First-principles data

* Li$_5$Fe$_3$O$_8$ (space group C2/m): r²SCAN+U average volume per atom 8.6 Å3/atom
* Tl$_3$GaSb$_4$ (space group P$\bar{4}$3m): r2SCAN meta-GGA rigidity modulus 20 GPa, Young's modulus 51 GPa
* Zr$_3$O (space group P6$_3$22): r2SCAN meta-GGA average volume per atom 18.0 Å3/atom; vs experiment: Zr3O (R-3c): volume = 17.83 Å³/atom (diffraction)
* Mn$_4$AsPo$_2$ (space group I4/mmm): r²SCAN with spin-orbit coupling in second variation r2SCAN orbital moment on the atom with the largest magnetic moment 0.048 μ_B
* ScNbSe$_4$ (space group P1): r²SCAN+rVV10 formation energy per atom -1.26 eV/atom
* SrCaTiO$_4$ (space group P4/nmm): r²SCAN+rVV10 average volume per atom 12.9 Å3/atom
* Cu$_4$WSe$_5$ (space group P$\bar{4}$2$_1$m): r²SCAN+rVV10 formation energy per atom -0.26 eV/atom
* Be2Al4GeSiN8 (space group P1), (110) surface: r2SCAN meta-GGA (remark: may be polar) surface formation energy 2.32 J/m²
* Co$_2$Sb$_2$O$_5$ (space group P$\bar{1}$): r²SCAN+U+rVV10 (remark: the magnetic order is undecided) largest site-resolved magnetic moment 2.59 μ_B, magnetisation μ$_{0M}$ 0.06 T, energetic preference for ferromagnetism over the lowest-lying alternative ordering -25 meV per magnetic atom
* hafnon (HfSiO$_4$), (100) facet: r2SCAN meta-GGA surface formation energy 1.16 J/m²
* Mn$_2$GeO$_4$ (space group Pnma): r2SCAN meta-GGA largest altermagnetic splitting between spin-up and spin-down bands 0.13 eV, average altermagnetic (AM) splitting of opposite-spin bands 0.016 eV, energy of the lowest non-altermagnetic order relative to the lowest altermagnetic order 2.2 meV per magnetic atom
* Ta$_9$B$_{19}$N$_{25}$ (space group P3): r2SCAN meta-GGA rigidity modulus 251 GPa, Young's modulus 599 GPa